When NiWO4 (Cmmm) (spins alternating (001) planes) is calculated with rev-vdW-DF2, the net moment is 0.00 μB/atom.
In experiments on LiNbO3 (R-3c) at ambient pressure, a = 5.138, c = 13.499 Å (diffraction). In experiments on LiNbO3 (R3c) at ambient pressure, the density is 4.65 g/cm³ (single crystal, 298 K). We ran PBEsol on paraelectric lithium niobate (at p = 8 GPa) and found that its lattice constant a is 5.105 Å, its lattice constant c is 13.42 Å, its density is 4.863 g/cm³, its mean distance to the nearest neighbour is 1.913 Å, its shortest distance from Nb to its first shell of neighbours is 1.961 Å and its longest distance from Nb to its first shell of neighbours is 1.961 Å.
When LiBeAs (P4/nmm) is calculated with GW (G₀W₀@PBE), the calculated smallest direct gap is 2.061 eV.
When ZnCs2SeSO6 (R-3m) (0% unlike-species pairs, R-3m ordering) is calculated with PBEsol, the volume is 16.8 Å³/atom.
When the tantalum tungsten molybdenum nitride TaW2MoN4 (P3m1) (+2.4% isotropic strain within the (0001) plane) is calculated with PBEsol, the strain normal to the (0001) plane is -2.137 %.
Measurements on unstrained ZrTiO4 (alloy, Pbcn) find a band gap of 3.65 eV (diffuse reflectance at room temperature). We ran PBEsol on zirconium titanate (ZrTiO4) (I-4m2) (-0.8% isotropic strain within the (001) plane) and found that its calculated smallest direct gap is 2.516 eV.
We ran PBE on CuInAg intermetallic (I4mm) and found that its density of states within about 0.2 eV of the Fermi level is 0.262 states/eV per atom.
When nickel monoaluminide (NiAl) (R-3m) is calculated with PBE, the lowest optical phonon at the zone centre (negative if imaginary) is 191.8 cm⁻¹.
We ran PBE on ScBN2 (P3m1) and found that its mean electronic relative permittivity is 7.616.
In experiments on BaO2 (I4/mmm), a = 3.79 Å (C11) and the density is 5.43 g/cm³ (tetragonal). When tetragonal BaO2 (I4/mmm) is calculated with PBEsol, the lattice constant a is 3.773 Å, the lattice constant c is 6.752 Å, the density is 5.849 g/cm³, the mean distance to the nearest neighbour is 1.864 Å, the shortest distance from O to its first shell of neighbours is 1.478 Å and the longest distance from O to its first shell of neighbours is 1.478 Å.
We ran HSE06 on ThCN (C2/m) (biaxially strained by +2% in the (100) plane, cell otherwise fixed) and found that its calculated band gap is 2.79 eV.
We ran r²SCAN on tantalum pentoxide (Ta2O5) (Pmmn) (keeping the V2O5 lattice) and found that its hole mass (harmonic mean over directions) is 1.833 m_e.
We ran PBE+D3 on an atomically thin sheet of SnP2S6 and found that its electron affinity is 5.01 eV.
When V4P2O (P-6m2) is calculated with r²SCAN, the density of states within about 0.2 eV of the Fermi level is 1.090 states/eV per atom.
We ran PBE on Al2GaInSc2N6 (P1) (remark: doubtful: it includes the strain energy of another functional's geometry) and found that its energy of formation is -0.92 eV/atom.
We ran r²SCAN on CsCNS (Pnma) (-0.5% biaxial strain in the (001) plane) and found that its mean electron mass is 0.88 m_e.